First-principles data

Q: What does mBJ give for the neutral V_Mg defect in chalcopyrite MgSnP2 (32-site supercell)?
A: The calculated largest gap near EF is 1.153 eV and the calculated highest occupied to lowest unoccupied eigenvalue gap is 0.000 eV.

Task: estimate the LDA result for the P_Se defect in sphalerite-type cadmium(II) selenide (substituted fraction x = 1/16).
Answer: calculated largest gap near EF 0.387 eV and calculated highest occupied to lowest unoccupied eigenvalue gap 0.000 eV
In experiments on undoped CdSe (zincblende, F-43m), the band gap is 1.67 eV.

Task: estimate the PBE0@PBE result for the Se_Cl defect (next to 2 Zn) in Cl4 Mg1 Zn1 (#115) (3.12% Se-doped) (remark: doubtful).
Answer: calculated largest gap near EF 3.016 eV

Q: What does HSE06@PBE give for Ca1 S1 Se1 (#9)?
A: The calculated largest gap near EF is 1.527 eV and the calculated highest occupied to lowest unoccupied eigenvalue gap is 1.527 eV.

Task: estimate the TPSS result for a neutral Pb vacancy (site 2 of 2) in Pb4SnS5 (Immm) (30-atom cell).
Answer: calculated largest gap near EF 0.552 eV and calculated highest occupied to lowest unoccupied eigenvalue gap 0.552 eV
In experiments on undoped Pb0.8Sn0.2S (alloy, Pnma), the band gap is 1.22 eV (295 K, diffuse reflectance).

Task: estimate the HSE06@PBE result for a neutral O vacancy in PbSb2O6-type SrSb2O6 (P-31m) (27-atom cell).
Answer: calculated largest gap near EF 2.603 eV and calculated highest occupied to lowest unoccupied eigenvalue gap 2.603 eV
Measurements on undoped SrSb2O6 (P-31m) find a band gap of 5.0 eV (powder, optical).

Task: estimate the PBEsol result for the neutral B_Ga defect in As1 B2 Ga1 Sb2 (#8) (30-site supercell).
Answer: calculated largest gap near EF 0.529 eV and calculated highest occupied to lowest unoccupied eigenvalue gap 0.529 eV

Task: estimate the r2SCAN result for AgLiTa2O6 (R3).
Answer: calculated largest gap near EF 2.666 eV and calculated highest occupied to lowest unoccupied eigenvalue gap 2.666 eV

Q: What does HSE06@PBE give for NaLiTaNbO6 (C2)?
A: The calculated largest gap near EF is 5.845 eV and the calculated highest occupied to lowest unoccupied eigenvalue gap is 5.845 eV.

Task: estimate the HSE06@PBE result for Al1 B5 N3 P3 (#8).
Answer: calculated largest gap near EF 1.209 eV and calculated highest occupied to lowest unoccupied eigenvalue gap 1.209 eV

Task: estimate the HSEsol result for the Zn_Ga defect in Ga1 In1 O3 (#194) (substituted fraction x = 1/6).
Answer: calculated largest gap near EF 1.981 eV, calculated highest occupied to lowest unoccupied eigenvalue gap 0.703 eV, net μ_spin per cell 1 μ_B and largest on-site spin moment 0.230 μ_B
As measured, undoped Ga1 In1 O3 (β-Ga2O3 type, C2/m) has a band gap of 3.3 eV (approximate).

Task: estimate the LDA result for the neutral S_Se defect in a sheet of Ga2 S1 Se1 (36-site supercell).
Answer: calculated largest gap near EF 1.947 eV and calculated highest occupied to lowest unoccupied eigenvalue gap 1.947 eV